Computed values

1. Mn₆CN₂ in P3̄1m, no. 162, neutral N self-interstitial, 27-atom supercell, elemental reference states: MACE-MPA-0 (machine-learned potential) energy of formation 0.28 eV
2. HfSnGeSiO8 in Imm2: LAK heat of formation -2.55 eV atom⁻¹
3. Al₈Ru, (100) thin film, t_film ≈ 13 Å, surface ∥ parent {110}_cubic: LDA electron work function 4.07 eV
4. 2H-MoSSe in P63mc, sheet, 1 layer: SCAN calculated Eg 1.67 eV [lab value: MoSSe (Janus 1H monolayer, P3m1): optical gap = 1.75 eV (monolayer, 77 K, photoluminescence)]
5. Ga₃Sr₂ in Cmcm, no. 63, neutral Ga monovacancy (site 2 of 3), 50-atom simulation cell: PBEsol N(E) within ~0.4 eV of EF 0.617 states/eV per atom
6. RhScAs in Pnma, no. 62: PET-MAD-S 1.6 (machine-learned potential) cell volume per atom 16.2 Å^3/atom
7. Ga₃RhCa in I4mm, no. 107, (100) surface plane, 12.6-Å-thick slab: optB88-vdW (remark: doubtful: the cell's symmetry or starting geometry may have kept it from a lower structure) electron work function 3.71 eV
8. CdPb₃Se₃Te in R3m, no. 160, neutral Te-on-Se antisite (site 1 of 3), 32-atom supercell, elemental reference states: PBEsol energy of formation 0.43 eV
9. GaAlN₂ in P3m1, no. 156, (112̄0) surface plane, 6.3-Å-thick slab: PBEsol surface energy per unit area 2.11 J/m²
10. Fe₃RuTi₄ in P4/mmm, no. 123, (110) surface plane, 6.3-Å-thick slab: PBEsol net magnetic moment μ 0.16 μB/atom
11. Zn₄Pd₂Ba₃ in C2/m, no. 12, (110) surface plane, 8.3-Å-thick slab: HSE06 electron work function 2.73 eV
12. AlCo₂Si₂ in P3̄m1, no. 164, Li-for-Al substitution, x_Li = 25%: PBEsol N(E) within ~0.4 eV of EF 0.468 states/eV per atom
13. In5AlAs6 in Pm, neutral In vacancy (site 4 of 5), 24-atom cell: r2SCAN average outward displacement of the defect's nearest neighbors -0.222 Å, maximum host-atom displacement Δr_max 0.279 Å
14. Ni₃Si in I4/mmm, no. 139, neutral Ni monovacancy (site 3 of 3), 32-atom cell, Ni-rich growth conditions: r2SCAN energy of formation 0.93 eV
15. Ti₂ZrHf₅N₄ in P1, no. 1, neutral Hf monovacancy (site 4 of 4), 36-atom simulation cell: PBEsol N(E) within ~0.4 eV of EF 0.540 states/eV per atom
16. Cu4Cd2Si2Te3S5 in Pm: HSE06 heat of formation -0.46 eV atom⁻¹
17. HfTi2Te2Se4 in C2/c: HSE06+D3(BJ) calculated Eg 0.00 eV
18. MnSn₂Te₄ in C2/m, no. 12, (110) surface plane, 11.7-Å-thick slab: HSEsol calculated Eg 0.00 eV
19. Zn₃Mg₄ in P6₃/m, no. 176: PBEsol incompressibility 50 GPa
20. NaAgN2O4 in Fdd2, (010) surface, 8.3 Å film: HSE06 E_vac − E_VBM 7.28 eV
21. Ni₄CoFe₅ in P4/m, no. 83, (110) surface plane, 7.9-Å-thick slab: HSE06 calculated Eg 0.00 eV
22. Ru₂NaKO₆ in C2/c, no. 15, Li-for-Na substitution, x_Li = 25%: SOGGA (remark: not the ground state; doubtful: the moment doesn't fit the electron count, so bands are partly filled on this k-mesh) total spin moment per cell 5.841 μ_B, maximum local spin moment 0.589 μ_B
23. VAlF5 in Immm: HSE06 net magnetic moment μ 0.43 μB/atom
24. SnIn₅ in R32, no. 155, (101̄0) surface plane, 9.9-Å-thick slab: PBEsol nearest-neighbor distance averaged over all atoms 3.125 Å, height difference between the highest and lowest nuclei in the film 7.957 Å, shortest interatomic contact 3.004 Å
25. MnPdCaGe₂ in I4̄m2, no. 119, (100) surface plane, 8.3-Å-thick slab: HSE06 N(E) within ~0.2 eV of EF 0.350 states/eV per atom, maximum local spin moment 4.218 μ_B
26. Sr2Ir3AgSn4 in P-4m2, neutral Sn vacancy (site 2 of 3), 30-atom cell, from the pure elements: PBEsol energy of formation 2.96 eV
27. CdBeSSe in P3m1, no. 156, (112̄0) surface plane, 5.7-Å-thick slab: mTASK E_vac − E_CBM 2.39 eV
28. Al₆P₂As₃Sb in P3m1, no. 156, Ge-for-As substitution (site 3 of 3), 1 out of 9: r2SCAN lattice parameter a 4.000 Å, unit-cell parameter c 19.99 Å, average bond length at the dopant site (4 nearest neighbors) 2.436 Å, lattice volume change on a per-atom basis -0.002 %
29. AlNiCoNb in F4̄3m, no. 216, (110) surface plane, 8.3-Å-thick slab: HSE06 net magnetic moment μ 0.50 μB/atom
30. 2H-Au, (112̄0) surface plane, 8.6-Å-thick slab: LDA (remark: doubtful: it includes the strain energy of another functional's geometry) surface energy per unit area 1.61 J/m² [lab value: Au (fcc, Fm-3m): mean surface energy = 1.4 J/m² (solid surface tension)]
31. GaCo₂Y₂ in Cmmm, no. 65, (100) surface plane, 5.6-Å-thick slab: r2SCAN N(E) within ~0.2 eV of EF 0.565 states/eV per atom, spin polarization near EF -16.47 %, maximum local spin moment 1.761 μ_B
32. SnGe₇ in P4̄m2, no. 115, neutral Sn monovacancy, 32-atom cell, Ge-rich growth conditions: LDA (remark: doubtful: it includes the strain energy of another functional's geometry) energy of formation 3.07 eV